Calculated properties

Compound & Space group & Case & Functional & Remark & Result & experiment \\
\hline
Al$_{3}$GaInN$_{5}$ & R3m, #160 & - & optB88-vdW & doubtful: it includes the strain energy of another functional's geometry & formation energy -1.05 eV per atom & - \\
PbSrSe$_{2}$ & R-3m, #166 & at the lattice parameters of BaPbSe$_{2}$ & r2SCAN meta-GGA & - & calculated band gap 1.87 eV & - \\
BaCaTiSe4 & P4/nbm & - & r2SCAN meta-GGA & - & formation energy -1.81 eV per atom & - \\
ordered Zr$_{0.5}$Ti$_{0.5}$Zn$_{5}$ & C2/m, #12 & - & DFT (PBEsol) & - & longitudinal speed of sound in a polycrystal 4.873 km/s; transverse speed of sound in a polycrystal 2.688 km/s; elastic Debye temperature 363.3 K & - \\
ordered Cd$_{0.2}$Zn$_{0.8}$O & C2/m, #12 & at the lattice parameters of MgZn$_{4}$O$_{5}$ & HSE06 hybrid DFT & - & calculated smallest direct gap 2.930 eV & - \\
MgZn3Ge2O8 & Cm & - & DFT (PBEsol) & - & mean electronic relative permittivity 4.595; long-wavelength refractive index (mean over directions) 2.144 & - \\
Hf2InS & R3m & - & PET-MAD-S 1.6 (machine-learned potential) & - & shear modulus (Hill average) 47.71 GPa; Young's modulus (Hill average) 126.6 GPa; elastic constant C11 176.5 GPa; elastic constant C12 93.70 GPa; elastic constant C13 99.43 GPa; elastic constant C33 160.4 GPa & - \\
Ba$_{4}$AsTe$_{2}$I & I4/mmm, #139 & - & PET-OMAD-S (machine-learned potential) & without LO-TO splitting & highest zone-center phonon frequency 145 cm⁻¹ & - \\
ordered Mg$_{0.6}$Zn$_{0.4}$O & R-3m, #166 & +0.8% (0001) biaxial strain & r2SCAN meta-GGA & - & strain normal to the (0001) plane -0.425 % & - \\
Cd$_{3}$MgS$_{2}$Te$_{2}$ & Amm2, #38 & - & r2SCAN meta-GGA & - & formation energy -0.82 eV per atom & - \\
Ca$_{4}$O$_{3}$F$_{2}$ & C2/m, #12 & - & r2SCAN meta-GGA & without LO-TO splitting & highest zone-center phonon frequency 475 cm⁻¹ & - \\
FeC$_{2}$N$_{2}$S$_{2}$ & C2/m, #12 & -1.5% uniaxial strain parallel to [100] & r2SCAN+rVV10 & not the ground state & largest spin moment on one atom 3.384 μB; energy relative to the unstrained cell 1.483 meV/atom; uniaxial stress, positive in tension -1.873 GPa & unstrained FeC2N2S2 (C2/m): ordered moment 4.95 μB (for Fe, 10 K, neutron powder diffraction) \\
Mo$_{4}$WTa & Cmmm, #65 & -1% (010) biaxial strain & HSE06 hybrid DFT & - & density of states within about 0.2 eV of the Fermi level 0.376 states/eV per atom; energy relative to the unstrained cell 6.086 meV/atom; mean in-plane stress, positive in tension -6.210 GPa & - \\
YK$_{2}$O$_{6}$I & Fm-3m, #225 & - & r2SCAN meta-GGA & - & mean electron effective mass 0.55 electron masses & - \\
V$_{5}$Nb & Cmmm, #65 & - & DFT (PBEsol) & - & lattice constant a 4.267 Å; lattice constant b 12.85 Å; lattice constant c 3.011 Å; density 6.995 g/cm³; mean distance to the nearest neighbour 2.531 Å & - \\
Ge$_{3}$SeTe$_{2}$ & P3m1, #156 & - & HSE06 hybrid DFT & - & formation energy -0.09 eV per atom & - \\
Mg6Zn2N & P4/mmm & - & DFT (PBEsol) & - & elastic constant C33 88.17 GPa; elastic constant C44 54.41 GPa; Poisson's ratio (Hill average) 0.212; longitudinal speed of sound in a polycrystal 6.016 km/s; transverse speed of sound in a polycrystal 3.635 km/s; elastic Debye temperature 463.2 K & - \\
LaZnAl & Ima2 & - & HISS & - & density of states within about 0.2 eV of the Fermi level 0.317 states/eV per atom & - \\
KRbTl2O2 & Cm & -1.6% biaxial strain in the (010) plane & EV93 & - & mean electronic relative permittivity 4.735; long-wavelength refractive index (mean over directions) 2.176 & - \\
Zn$_{2}$MgO$_{3}$ & Immm, #71 & - & optB86b-vdW & - & energy relative to the P-3m1 structure -2.40 meV/atom & - \\
fergusonite TaLuO$_{4}$ & C2/c, #15 & - & r2SCAN+rVV10 & - & volume 11.7 Å³ per atom & TaLuO4 (P2/c): volume 11.92 Å³/atom (diffraction) \\
4H-Ag & P63/mmc & -2% biaxial strain in the (0001) plane & r2SCAN-L & - & density of states within about 0.2 eV of the Fermi level 0.276 states/eV per atom; mean Fermi velocity 13.84 10⁵ m/s; mean in-plane stress, positive in tension -3.558 GPa & - \\
CuAg$_{2}$PSe$_{4}$ & I-4, #82 & - & DFT-LDA & - & formation energy -0.07 eV per atom & - \\
PtDySi$_{3}$ & I4mm, #107 & - & MACE-MPA-0 (machine-learned potential) & - & formation energy -0.75 eV per atom & - \\
ordered In$_{0.5}$Ga$_{0.5}$N & R-3m, #166 & +0.8% (10-10) biaxial strain & N12 & - & energy relative to the unstrained cell 0.748 meV/atom; mean in-plane stress, positive in tension 2.597 GPa & - \\
AtCl$_{3}$ & Cmc2$_{1}$, #36 & under +1.8% shear between [100] and [001] & HSE06+D3 & doubtful: it relaxed to a cell whose proportions differ from the given one's by over 8% & calculated band gap 2.50 eV & - \\
ordered Na$_{1.75}$Li$_{0.25}$Te & P-43m, #215 & - & r2SCAN meta-GGA & - & formation energy -1.13 eV per atom & - \\
Pb$_{7}$S$_{2}$Se$_{2}$Te$_{3}$ & C2/m, #12 & - & DFT (PBEsol) & - & formation energy -0.46 eV per atom & - \\
TiZr$_{2}$TaN$_{4}$ & Pmm2, #25 & at the lattice parameters of HfZr$_{2}$TiN$_{4}$ & r2SCAN meta-GGA & - & density of states within about 0.2 eV of the Fermi level 0.380 states/eV per atom & - \\
ordered In$_{0.8}$Ga$_{0.2}$N & C2/m, #12 & - & DFT (PBEsol) & - & formation energy 0.14 eV per atom & - \\
Sr2HfO4 & Pbam & +3% biaxial strain in the (001) plane, other dimensions held & r2SCAN meta-GGA & - & calculated band gap 3.89 eV & - \\
TaAu & P4/mmm & 3 + 3 superlattice & DFT-LDA & - & volume 16.8 Å³ per atom & - \\